Compound; Space group; Case; Functional; Remark; Result; experimental value
φ-AgIn2; #140; -; WC; -; D(E) averaged from about 0.2 eV below to about 0.2 eV above EF 0.395 states/eV per atom; -
L12 MnPt3; Pm-3m; +1% biaxial strain in the (111) plane; PBEsol; -; magnetization M 1.05 μB/atom; unstrained MnPt3 (Cu3Au type, Pm-3m): saturation moment per atom 1.01 μB (0 K, ordered state)
ordered Ga0.5Al0.5As0.5Sb0.5; #25; (001) plane strained biaxially by -0.8%; SG4; -; average volume per atom 25.4 Å3/atom; -
WSe2; P63mc; -; HISS; -; calculated VBM–CBM gap 1.63 eV; WSe2 (layer-type, P63/mmc): band gap 1.2 eV
K4H3F; #139; -; PBEsol; -; θD from elastic constants 318.8 K; -
WPtRh; #129; -; PBEsol; without LO-TO splitting; highest-frequency Γ mode without LO–TO splitting 239 1/cm; -
ordered GaSe0.5S0.5; #8; -; r2SCAN0; -; calculated VBM–CBM gap 2.76 eV; -
SrAg3Ga2; #191; -; PET-OMAD-S (machine-learned potential); -; B0 67 GPa; -
LaH2Br; R-3m; -; LDA; -; "harmonic average of the effective mass of holes over crystal directions 0.272 m_e; G_VRH 23.07 GPa; Young's modulus E in the Hill approximation 57.97 GPa; elastic tensor component C11 121.9 GPa; elastic tensor component C12 37.46 GPa"; -
Pt7Au; #225; -; r²SCAN; -; "density 20.88 g cm⁻³; avg. NN distance rNN 2.801 Å; cell parameter a 7.922 Å; average Au-site bond length (12 nearest neighbors) 2.801 Å"; -
Cd2HgSe3; #8; -; PET-OMAD-S (machine-learned potential); -; average volume per atom 28.4 Å3/atom; -
ordered In0.25Ga0.5Al0.25P; #156; -; r²SCAN; -; average volume per atom 21.6 Å3/atom; -
TaHfMoRh; #99; -; PET-OMat-S (machine-learned potential); -; average volume per atom 17.1 Å3/atom; -
Ga3As2Sb; P31m; -; r²SCAN; -; "cell parameter a 7.108 Å; lattice parameter c 6.772 Å; density 5.389 g cm⁻³; avg. NN distance rNN 2.483 Å"; -
TaW2Mo; #12; -; EAM (force field); -; lowest Γ-point phonon frequency excluding acoustic modes (imaginary reported as negative) 105.7 1/cm; -
Ga2AlP2N; Imm2; -; HSE06; doubtful: it includes the strain energy of another functional's geometry; formation energy -0.56 eV per atom; -
Ba2ScSnO6; #225; -; LDA; -; "D(E) averaged from about 0.2 eV below to about 0.2 eV above EF 0.791 states/eV per atom; G_VRH 75.66 GPa; Young's modulus E in the Hill approximation 194.6 GPa; elastic tensor component C11 282.6 GPa; elastic tensor component C12 86.01 GPa; elastic tensor component C44 63.44 GPa"; -
HfMoB4; Immm; -; LDA; -; D(E) averaged from about 0.2 eV below to about 0.2 eV above EF 0.270 states/eV per atom; -
YAlCO; #186; -; WC; -; average volume per atom 13.2 Å3/atom; -
ilmenite-type ZnSiO3; R-3; -; LDA; -; calculated Eg (direct) 4.155 eV; -
TaW4; #166; (11-20) plane strained biaxially by +1%; EAM (force field); -; average volume per atom 16.4 Å3/atom; -
chalcopyrite magnesium silicon arsenide; -; (100) plane strained biaxially by -0.8%; PBEsol; -; calculated VBM–CBM gap 1.01 eV; unstrained MgSiAs2 (I-42d): band gap 1.83 eV
NaCl-type baria; -; -; PBEsol; -; B0 78 GPa; bulk modulus 70.7 GPa (298 K, adiabatic)
ZrSe; #194; -; PBEsol; doubtful; mean magnitude of the group velocity on the Fermi surface 3.813 10⁵ m/s; -
ScZnPO; R-3m; -; PBEsol; -; θD from elastic constants 491.9 K; -
wolframite-type gallium orthotantalate; -; -; PBEsol; without LO-TO splitting; highest-frequency Γ mode without LO–TO splitting 821 1/cm; -
SnHfO3; #160; -; r²SCAN; -; calculated Eg (direct) 3.187 eV; -
CaS2O6; #146; -; optB88-vdW; -; lowest Γ-point phonon frequency excluding acoustic modes (imaginary reported as negative) 94.98 1/cm; -
Cu2Ge; #225; -; HSE06; without LO-TO splitting; highest-frequency Γ mode without LO–TO splitting 215 1/cm; -
Ca2HgSi; #225; -; MACE-MPA-0 (machine-learned potential); -; B0 40 GPa; -
CuGa3As2Se2; #115; -; rev-vdW-DF2; -; lowest Γ-point phonon frequency excluding acoustic modes (imaginary reported as negative) 57.35 1/cm; -
cubic trisodium antimonide; -; uniaxially strained by +1% along [001], zero transverse strain; PBEsol; -; "E(ε) − E(0) -0.151 meV atom⁻¹; uniaxial stress (tension positive) 0.269 GPa"; -